Computed values

Calculations on Pb5C3Ge2 (space group P3m1) with optB88-vdW yield an enthalpy of formation of 1.1 eV/atom.
With GGA-PBE, we obtain for In2Ni4MnSc (space group R-3m) (biaxially strained by -1.5% in the (0001) plane) a cell parameter a of 4.301 Å, a length of lattice vector c of 21.63 Å, a density ρ of 8.114 g/cm3, a ⟨dNN⟩ of 2.626 Å, a min. Ni–1NN distance of 2.615 Å and a largest Ni–ligand distance in the first coordination shell of 3.152 Å.
Calculations on Al2GaP3 (space group P3m1) with GGA-PBEsol yield a K0 of 86 GPa.
With HSE, we obtain for SnSe2 (space group I-42d) a calculated band gap of 1.9 eV. In experiments on SnSe2 (1T layered hexagonal (trigonal), P-3m1), the band gap is 1.0 eV (optical absorption).
With PBE+D3, we obtain for hexagonal K3Sb a CBM effective mass of 0.11 mₑ.
Calculations on La2Ni2Ga3Al (space group Amm2) (+3% biaxial strain in the (010) plane, other dimensions held) with GGA-PBEsol yield a near-Fermi-level density of states (DOS, window half-width ≈ 0.2 eV) of 0.737 states/eV per atom, an energy relative to the unstrained structure of 21.69 meV atom⁻¹ and an average in-plane normal stress (+ tensile, − compressive) of 5.769 GPa.
With PBE+D3(BJ), we obtain for GaBNAs (space group P-6m2) (+1% uniaxial strain along [11-20]) a cell volume per atom of 16 Å3/atom.
Calculations on WMoN2 (space group P-6m2) (P-6m2-ordered, unlike-pair fraction 25%) with r²SCAN yield a cell parameter a of 2.860 Å, a length of lattice vector c of 17.29 Å, a density ρ of 12.52 g/cm3 and a ⟨dNN⟩ of 2.174 Å.
With LDA, we obtain for Pt2PdMn (space group P4mm) (lattice parameters set to MnPdCo2 values) a net magnetic moment μ of 0.8 μB/atom.
Calculations on ZnGeN2 (space group P-6m2) (pressurized to 0.5 GPa) with vdW-DF-cx yield a cell volume per atom of 13 Å3/atom. In the lab, ZnGeN2 (Pna21) at ambient pressure shows a volume of 11.40 Å³/atom (diffraction).
With GGA-PBE, we obtain for TiZrO4 (space group I-4m2) (+3% strain along the [001] axis, no transverse cell relaxation) (remark: doubtful) a CBM effective mass of 0.86 mₑ.
With GGA-PBEsol, we obtain for InPt4Gd (space group F-43m) (ε_biax = +1.5% in the (001) plane, all other strains zero) a near-Fermi-level density of states (DOS, window half-width ≈ 0.2 eV) of 0.573 states/eV per atom, a spin polarization near EF of -1.64 %, a largest local magnetic moment (spin contribution) of 6.919 Bohr magnetons, an energy relative to the unstrained structure of 9.539 meV atom⁻¹ and an average in-plane normal stress (+ tensile, − compressive) of 5.415 GPa.